DFT results

According to PET-OMat-S (machine-learned potential), trigonal Cd3 P1 Sb1 (P3m1, No. 156) (under 2 GPa pressure) has a mean atomic volume of 24.1 Å³ per atom.

At the r2SCAN meta-GGA level, cubic Pt1 Si1 (P2₁3, No. 198) shows an electronic DOS in a window of about ±0.2 eV centered on the Fermi energy of 0.175 states/eV per atom.

At the rev-vdW-DF2 level, WMoSTe3 (P3m1) (+2% uniaxial strain along [11-20]) shows a mean atomic volume of 23.6 Å³ per atom.

According to PBEsol+D3(BJ), 2H-PbI₂ (-1.2% biaxial strain parallel to (0001)) has a mean atomic volume of 37.9 Å³ per atom. As measured, unstrained PbI2 (P-3m1) has a volume of 41.79 Å³/atom (diffraction).